Calculated properties

Formula, Space group, Case, Functional, Remark, Result, experiment
Sn3In3Ni4, P3m1, -, DFT-r2SCAN, doubtful, mean density of states in a window of roughly ±0.2 eV centred on EF 0.408 states/eV per atom, -
post-spinel V2CaO4, -, -, DFT-r2SCAN, -, cell volume per atom 10.5 Å^3/atom, volume = 10.54 Å³/atom (diffraction)
AlCo8, I4/mmm, -, PET-OMat-S (machine-learned potential), without LO-TO splitting, highest Γ-point phonon frequency 313 cm-1, -
Pb5SnSe5Te, P3m1, -, PET-MAD-S 1.6 (machine-learned potential), -, enthalpy of formation -0.61 eV/atom, -
GaGeS3, P-31m, -, r2SCAN+D3(BJ), -, reciprocal of the direction-averaged inverse hole effective mass 1.101 mₑ; Voigt–Reuss–Hill shear modulus 20.40 GPa; modulus of elasticity (Hill average) 52.36 GPa; C11 151.6 GPa; C12 48.73 GPa, -
ZrCaO3, I4/mcm, -, DFT-HSE06, -, enthalpy of formation -3.41 eV/atom, ZrCaO3 (Pnma): formation enthalpy = -1766.9 kJ/mol (298 K)
Th4N2Bi2SO, C222, -, DFT-r2SCAN, -, cell volume per atom 23.5 Å^3/atom, -
L12 Co3Ti, -, +0.8% strain applied along the [111] axis, SOGGA11, -, cell volume per atom 12.4 Å^3/atom, unstrained Co3Ti (Pm-3m): volume = 11.80 Å³/atom (diffraction)
MoTiSe2Te2, P3m1, (0001)-plane biaxial strain: +1.6%, vdW-DF-cx, "doubtful: the average over energy may be far from the value at the Fermi level itself, and can even change the other way", mean density of states in a window of roughly ±0.2 eV centred on EF 0.329 states/eV per atom, -
B3Al5As3Sb5, R3m, -, DFT-r2SCAN, -, "C44 38.34 GPa; Poisson's ratio (Voigt–Reuss–Hill average) 0.253; theoretical Vickers hardness (Hv, empirical model) 6.344 GPa; longitudinal sound velocity vl (polycrystalline) 5.296 km/s; polycrystalline transverse sound velocity 3.046 km/s; elastic-constant Debye temperature TD 354.4 K", -
MgB12, -, freestanding sheet, DFT-PBEsol, -, enthalpy of formation 1.03 eV/atom, -
C6Br4O6Ru2, C2/m, -, HSE06+D3, doubtful, reciprocal of the direction-averaged inverse hole effective mass 5.052 mₑ, -
Rb3CsS2, P-4m2, -, DFT-HSE06, -, calculated VBM–CBM gap 2.79 eV, -
C22H17N, C2, at 1 GPa, r2SCAN+D3(BJ)-ATM, -, cell volume per atom 8.8 Å^3/atom, "C22H17N (C2) at ambient pressure: volume = 9.67 Å³/atom (133 K, diffraction)"
CS2, P4_2/mnm, at 1 GPa, DFT-HSE06, -, calculated VBM–CBM gap 3.35 eV, -
TaSi6CGe6, Cm, -, DFT-r2SCAN, -, crystal density 4.766 g/cm³; average nearest-neighbor distance 2.270 Å; lattice constant a 16.73 Å; unit cell dimension b 3.767 Å; cell parameter along the c axis 9.573 Å; conventional-cell β 112.9 degrees, -
AuNi2InSn4, P-3m1, -, DFT-HSE06, -, enthalpy of formation -0.17 eV/atom, -
MnIrO4, C2/m, -, rVV10, -, magnetic moment per atom 0.36 Bohr magnetons per atom, -
trirutile Bi2MgO6, -, (001)-plane biaxial strain: -1%, r2SCANh, -, calculated minimum direct band gap 0.840 eV; median ħω of optical transitions 6.367 eV, "Bi2MgO6 (P42/mnm): optical gap = 1.8 eV (at an unstated temperature, on a degenerate n-type polycrystal)"
cubic TiBaO3, Pm-3m, at 12 GPa, DFT-r2SCAN, -, lattice constant a 3.920 Å; crystal density 6.426 g/cm³; average nearest-neighbor distance 2.123 Å; d_min(O–first shell) 1.960 Å; longest O–neighbour distance in the first coordination sphere 1.960 Å; relative volume change -5.676 %, "TiBaO3 (cubic perovskite, Pm-3m) at ambient pressure: a = 4 Å (approximate); TiBaO3 (cubic, Pm-3m) at ambient pressure: density = 6.02 g/cm³"
SnTiMg4O8, P-1, (001)-plane biaxial strain: -1%, DFT-HSE06, -, calculated minimum direct band gap 4.358 eV, -
Pt3PdSe8, R-3, (0001)-plane biaxial strain: +2.4%, DFT-r2SCAN, -, lattice constant a 8.994 Å; cell parameter along the c axis 10.38 Å; crystal density 9.069 g/cm³; average nearest-neighbor distance 2.550 Å; d_min(Se–first shell) 2.527 Å; longest Se–neighbour distance in the first coordination sphere 2.787 Å, -
ZnMgGe, P6_3/mmc, -, DFT-HSE06, -, Voigt–Reuss–Hill shear modulus 16.87 GPa; modulus of elasticity (Hill average) 45.92 GPa; C11 123.2 GPa; C12 71.89 GPa; C13 35.83 GPa; C33 47.72 GPa, -
Cd2BO3F, R-3c, -, rMGGAC, -, calculated minimum direct band gap 3.725 eV, -